Calculated properties

- InGaTe2, sheet, two layers, turned 180°, Te over Te: PBEsol+D4 (remark: doubtful) ionization energy 5.03 eV
- BiSbSnTe4, 2D form: optB88-vdW calculated band gap 0.74 eV
- Ge2SSeSn2Te2 (Pm), superlattice period 2 + 2: r²SCAN+rVV10 (remark: doubtful) mean electron effective mass 0.38 m_e
- Ru (Fm-3m): GGA-PBE density of states within about 0.4 eV of the Fermi level 1.116 states/eV per atom, Drude plasma energy (mean over directions) 10.37 eV, resistivity times mean free path, ρλ (mean over directions) 3.554 10⁻¹⁶ Ω m²; vs experiment: Ru (P63/mmc): product of resistivity and mean free path = 5.06 10⁻¹⁶ Ω m² (film, by Fuchs' model, Fuchs-Sondheimer fit of resistivity against thickness)
- SSeW, 2D form, parallel-stacked bilayer, S on top of W: HSE06@PBE (remark: doubtful) ionization energy 4.52 eV
- Cl2Li2N2NbTa (P3m1), superlattice period 2 + 2: PET-MAD-S 1.6 (machine-learned potential) formation energy -1.03 eV/atom
- Sn2SeS3 (C2): PET-OMat-S+D3(BJ) (machine-learned potential) (remark: doubtful: it relaxed to a cell whose proportions differ from the given one's by over 8%) volume 27.3 Å³/atom
- CMn6NZn2 (P4/mmm): MACE-MPA-0 (machine-learned potential) formation energy -0.18 eV/atom
- Na2Te4Zn3 (P-43m): DFT-LDA lattice constant a 6.339 Å, density 4.905 g/cm³, mean distance to the nearest neighbour 2.730 Å, mean distance from Na to its 4 nearest neighbours 2.745 Å
- S2Zr, 2D form, 180°-twisted bilayer with S directly above non-interfacial S: GGA-PBE (remark: doubtful) ionization energy 6.32 eV
- Sc2Nb2AuAg (Cm): r²SCAN density of states within about 0.4 eV of the Fermi level 0.720 states/eV per atom
- Te2W, 2D form, bilayer, 180° twist, Te on top of W: HSE (remark: doubtful: the step to a band edge, which was taken from another method's bands, may not hold here) calculated smallest direct gap 1.559 eV
- Ga2SSe, 2D form: HSEsol calculated band gap 3.10 eV
- CoI2, sheet, two layers, turned 180°, I over a deeper I: r²SCAN largest spin moment on one atom 2.364 μB
- Hg2SeTe (P3m1): HSE calculated band gap 0.00 eV
- InS, 2D form: PBE+D3(BJ) lattice constant a 3.871 Å, mean distance to the nearest neighbour 2.535 Å, height between the outermost atoms 5.192 Å
- BiSbTe3, sheet, two layers, turned 180°, Te over Sb: GGA-PBE calculated smallest direct gap 0.573 eV
- HfTiO4 (I-4m2), 1 + 1 superlattice: DFT-LDA mean electronic relative permittivity 5.430
- CoFe2Mn2NiPt2 (Pc), superlattice period 2 + 2: GGA-PBEsol formation energy 0.09 eV/atom
- Ba2Se3Sr2Te (P4mm), superlattice period 2 + 2: PET-OMat-S (machine-learned potential) bulk modulus 35 GPa
- Ge2Sb2S5, sheet, two layers, parallel, S over a deeper S: PBE0@PBE calculated smallest direct gap 1.347 eV
- Al2Ga2S3Se3 (P1), superlattice period 1 + 1: GGA-PBE volume 24.5 Å³/atom
- Al2CoIr (P4/mmm): GGA-PBEsol net magnetic moment 0.03 μB/atom
- cubic perovskite O3SrTi: GGA-PBEsol (remark: doubtful) hole mass (harmonic mean over directions) 1.124 m_e
- rutile (O2Ti): GGA-PBEsol lattice constant a 4.594 Å, lattice constant c 2.943 Å, density 4.270 g/cm³, mean distance to the nearest neighbour 1.944 Å, mean distance from Ti to its 6 nearest neighbours 1.955 Å; vs experiment: a = 4.593, c = 2.961 Å (rutile), density = 4.25 g/cm³ (rutile, synthetic)
- MoN (P63/mmc): DFT-LDA volume 9.7 Å³/atom; vs experiment: MoN (P63mc): volume = 10.01 Å³/atom (diffraction)
- BrCl2IK4 (P2/c), superlattice period 2 + 2: DFT-LDA mean distance from Br to its 6 nearest neighbours 3.214 Å, mean distance from I to its 6 nearest neighbours 3.325 Å
- In3NPSb (P3m1): GGA-PBEsol formation energy 0.16 eV/atom
- Fe3Ge2Mn3 (P-6m2): SCAN density of states within about 0.4 eV of the Fermi level 0.765 states/eV per atom, spin polarisation near the Fermi level -4.31 %, largest spin moment on one atom 2.365 μB
- HfFeNi (P-4m2), 2 + 2 superlattice: DFT-LDA net magnetic moment 0.47 μB/atom
- Be2GeNbSiY (P-3m1), superlattice period 2 + 2: GGA-PBE density 5.431 g/cm³, mean distance to the nearest neighbour 2.391 Å, lattice constant a 3.765 Å, lattice constant c 14.97 Å, mean distance from Si to its 3 nearest neighbours 2.177 Å, mean distance from Ge to its 3 nearest neighbours 2.185 Å
- MoSSe3W (P3m1), superlattice period 2 + 2: CHGNet 0.3.0+D3(BJ) (machine-learned potential) volume 19.3 Å³/atom